Computed values

At the rev-vdW-DF2 level, hexagonal Cr1 Mo1 Te4 (P-6m2) shows a volume of 25.4 Å³/atom.
At the DFT (PBE) level, Sr2ZrTiO6 (Amm2) shows a volume of 13.8 Å³/atom.
At the MACE-MPA-0 (machine-learned potential) level, tetragonal Al2 Ru1 (I4/mmm) (+0.5% biaxial strain in the (001) plane) shows a volume of 13.9 Å³/atom.
According to DFT (r2SCAN), rhombohedral CsICl2 (cesium dichloroiodide) (R-3m) has a volume of 36.1 Å³/atom. Experimentally, CsICl2 (R-3m) has a volume of 35.27 Å³/atom (diffraction).
According to DFT (r2SCAN), tetragonal ordered Hf0.5Ti0.5O2 (P-4m2) (at 12 GPa) has a volume of 9.8 Å³/atom.
According to DFT (PBEsol), tetragonal Li1 P1 Te4 Zn1 (I-4) has a volume of 30.1 Å³/atom.
According to rigid-ion Morse (force field), hexagonal ZnO (zinc oxide) (P6_3mc) has a volume of 11.7 Å³/atom.
At the DFT (PBE) level, monoclinic Cd2 S3 Te3 Zn4 (Cm) shows a volume of 26.5 Å³/atom.